Simulation summary

Sr$_{6}$Mg$_{2}$Sb$_{2}$Te$_{5}$ [P$\bar{3}$m1] was studied in r2SCAN+rVV10, where its mean atomic volume equals 35 Å³/atom.

B6AsN4 [P-3] was studied in DFT (r2SCAN), where its mean atomic volume equals 10 Å³/atom.

Ir6Pt2B8IBr2 [P-1] was studied in DFT (PBEsol), where its mean atomic volume equals 19 Å³/atom.

Cu$_{2}$SiTe$_{2}$Se [Cmc2$_{1}$] was studied in r2SCAN+rVV10, where its mean atomic volume equals 24 Å³/atom.

Within DFT (LDA), RhIrGe$_{2}$ [Pmn2$_{1}$] is found to have a mean atomic volume of 15 Å³/atom.

Within r2SCAN+rVV10, Ra$_{3}$SnSi$_{3}$Se [Pnma] is found to have a mean atomic volume of 35 Å³/atom.

La$_{17}$GdO$_{24}$Cl$_{6}$ [P1] was studied in DFT (r2SCAN), where its mean atomic volume equals 21 Å³/atom.

La6NiCu2Ge3 [P21/m] was studied in DFT (r2SCAN), where its mean atomic volume equals 26 Å³/atom.

Mg$_{11}$V$_{10}$O$_{21}$ [P$\bar{3}$m1] was studied in DFT (r2SCAN), where its mean atomic volume equals 10 Å³/atom.

Within DFT (r2SCAN), LiSiSe2 [P-1] is found to have a mean atomic volume of 23 Å³/atom.

FrRb$_{11}$(OCN)$_{11}$(SeCN) [P1] was studied in r2SCANh, where its mean atomic volume equals 19 Å³/atom.

Within DFT (r2SCAN), Hf3TiO8 [P-1] is found to have a mean atomic volume of 11 Å³/atom.

Within hybrid DFT (HSE06), PbMn13SeS13 [R3] is found to have a mean atomic volume of 18 Å³/atom.

Sn$_{4}$SbTe$_{2}$ [R$\bar{3}$m] was studied in DFT (r2SCAN), where its mean atomic volume equals 33 Å³/atom.

Within r2SCAN+rVV10, Cs$_{5}$Na$_{4}$Te$_{4}$ [I4/mmm] is found to have a mean atomic volume of 43 Å³/atom.

Rb$_{2}$HgH$_{4}$ [Cmcm] was studied in r2SCANh, where its mean atomic volume equals 22 Å³/atom.

ZB indium arsenide was studied in HSEsol, where its mean atomic volume equals 28 Å³/atom. As measured, it has a volume of 27.79 Å³/atom (diffraction).

Within r2SCAN+rVV10, Mg2ZnTeO6 [Pna21] is found to have a mean atomic volume of 11 Å³/atom.

TiSiP [P4/nmm] was studied in DFT (r2SCAN), where its mean atomic volume equals 15 Å³/atom.

Within DFT (r2SCAN), CoNiBeAl [F-43m] is found to have a mean atomic volume of 10 Å³/atom.

Within DFT (r2SCAN), GdNi3 [P3m1] is found to have a mean atomic volume of 14 Å³/atom. In experiments on GdNi3 (R-3m), the volume is 14.70 Å³/atom (diffraction).

Within r2SCAN+U+rVV10, copper orthoborate [I$\bar{4}$] is found to have a mean atomic volume of 10 Å³/atom. In the lab, Cu3(BO3)2 (P-1) shows a volume of 10.25 Å³/atom (diffraction).

thallium uranate [I4/mmm] was studied in DFT (r2SCAN), where its mean atomic volume equals 19 Å³/atom.

GaAlB$_{2}$O$_{6}$ [C2/c] was studied in DFT (r2SCAN), where its mean atomic volume equals 8 Å³/atom.